DFT results

GGA-PBEsol predicts that CsNa₂CuS₂ (I4/mmm, no. 139) has a mean clamped-ion dielectric constant of 3.861, a n_∞ (orientational average) of 1.965 and a refractive index difference n_e − n_o of 0.168. AK13 predicts that Hf₂ZrPbO₈ (I4̄, no. 82) has a mean clamped-ion dielectric constant of 5.217, a n_∞ (orientational average) of 2.284 and a refractive index difference n_e − n_o of -0.147. GGA-PBEsol gives Na2HgSiS2Se2 (Fmm2) (remark: doubtful) a mean clamped-ion dielectric constant of 5.622 and a n_∞ (orientational average) of 2.371. SOGGA11 gives BaCaBiTaO₆ (R3, no. 146) a mean clamped-ion dielectric constant of 5.142, a n_∞ (orientational average) of 2.268 and a refractive index difference n_e − n_o of -0.064. GGA-PBEsol gives K2AuBi (Cmcm) (remark: doubtful) a mean clamped-ion dielectric constant of 9.418 and a n_∞ (orientational average) of 3.069. GGA-PBEsol predicts that ZrTi₃N₄O₂ (Amm2, no. 38) (remark: doubtful: it relaxed to a cell whose proportions differ from the given one's by over 8%) has a mean clamped-ion dielectric constant of 8.265 and a n_∞ (orientational average) of 2.875. r²SCAN predicts that HfSe₂ (P2₁/c, no. 14) (remark: doubtful) has a mean clamped-ion dielectric constant of 11.48 and a n_∞ (orientational average) of 3.389. Measurements on HfSe2 (P-3m1) find an electronic permittivity of 8.05 (in the basal plane, infrared reflectivity) and a refractive index of 2.84. r²SCAN predicts that K₃RbPd₂H₄ (Amm2, no. 38) has a mean clamped-ion dielectric constant of 4.851 and a n_∞ (orientational average) of 2.203. GGA-PBEsol gives Cs3AuO (P63/mmc) a mean clamped-ion dielectric constant of 4.871 and a n_∞ (orientational average) of 2.207. GGA-PBEsol predicts that Sr₄SbPBr₂ (I4̄m2, no. 119) (external pressure of 2 GPa) (remark: doubtful) has a mean clamped-ion dielectric constant of 7.297 and a n_∞ (orientational average) of 2.701. r²SCAN predicts that 2H-BaNiO₃ (P6₃/mmc, no. 194) (+1.5% (101̄0) biaxial strain, out-of-plane dimension fixed) has a mean clamped-ion dielectric constant of 5.520 and a n_∞ (orientational average) of 2.350. AK13 gives Na₂SrAsF (P4/mmm, no. 123) a mean clamped-ion dielectric constant of 4.968 and a n_∞ (orientational average) of 2.229. LDA gives Mg₃CdO₄ (Pmmm, no. 47) (uniaxially strained by +1.5% along [100], zero transverse strain) a mean clamped-ion dielectric constant of 3.904 and a n_∞ (orientational average) of 1.976. LDA predicts that CaMg₂CdO₄ (Cmmm, no. 65) has a mean clamped-ion dielectric constant of 4.046 and a n_∞ (orientational average) of 2.011. r2SCAN+D3(BJ) gives rock-salt AgCl (Fm3̄m, no. 225) a mean clamped-ion dielectric constant of 4.594, a n_∞ (orientational average) of 2.143 and a refractive index difference n_e − n_o of 0.000. Experiment gives it an electronic permittivity of 4 (table mostly at 300 K) and a refractive index of 2.071 (at 589.3 nm). GGA-PBEsol gives Mg₂Hg₂SeS₃ (Pm, no. 6) (remark: doubtful) a mean clamped-ion dielectric constant of 6.773 and a n_∞ (orientational average) of 2.603. GGA-PBEsol predicts that InAl₃PAs₃ (Pmm2, no. 25) (external pressure of 8 GPa) (remark: doubtful) has a mean clamped-ion dielectric constant of 9.624 and a n_∞ (orientational average) of 3.102. GGA-PBEsol predicts that Mg₂CdZnSe₂S₂ (C2, no. 5) has a mean clamped-ion dielectric constant of 5.535 and a n_∞ (orientational average) of 2.353. r2SCAN+D3(BJ)-ATM predicts that Ba₃P₂Se₈ (R3̄m, no. 166) (remark: doubtful) has a mean clamped-ion dielectric constant of 6.402 and a n_∞ (orientational average) of 2.530. GGA-PBEsol predicts that Sr₄Y₃Sc₅O₁₆ (Pm, no. 6) has a mean clamped-ion dielectric constant of 4.454 and a n_∞ (orientational average) of 2.110. r²SCAN gives MoW₂N₆ (C222, no. 21) (remark: doubtful) a mean clamped-ion dielectric constant of 10.28 and a n_∞ (orientational average) of 3.207. GGA-PBEsol predicts that BaCuO₄ (P1̄, no. 2) (remark: doubtful) has a mean clamped-ion dielectric constant of 7.134 and a n_∞ (orientational average) of 2.671. GGA-PBEsol gives Hf₃ZrO₈ (P1, no. 1) a mean clamped-ion dielectric constant of 5.040 and a n_∞ (orientational average) of 2.245. r2SCAN+D3(BJ)-ATM predicts that KNaZnTe₂ (I4̄m2, no. 119) has a mean clamped-ion dielectric constant of 5.699 and a n_∞ (orientational average) of 2.387.